Computed values

## ordered CdS0.5Se0.5, sheet
r²SCAN results
IP: 5.13 eV

## stannite copper zinc tin sulphide
r²SCAN results
volume: 19.8 Å³ per atom
experiment: Cu2ZnSnS4 (I-4): volume 20.02 Å³/atom (293 K, diffraction)

## Ni2PdCoGe4 in Pm
PET-OMat-S (machine-learned potential) results
lowest optical-branch frequency at the BZ center (negative for an imaginary mode): 96.53 cm⁻¹

## GaTiLa2O6 in P4/mmm
WC results
magnetization M: 0.06 μ_B/atom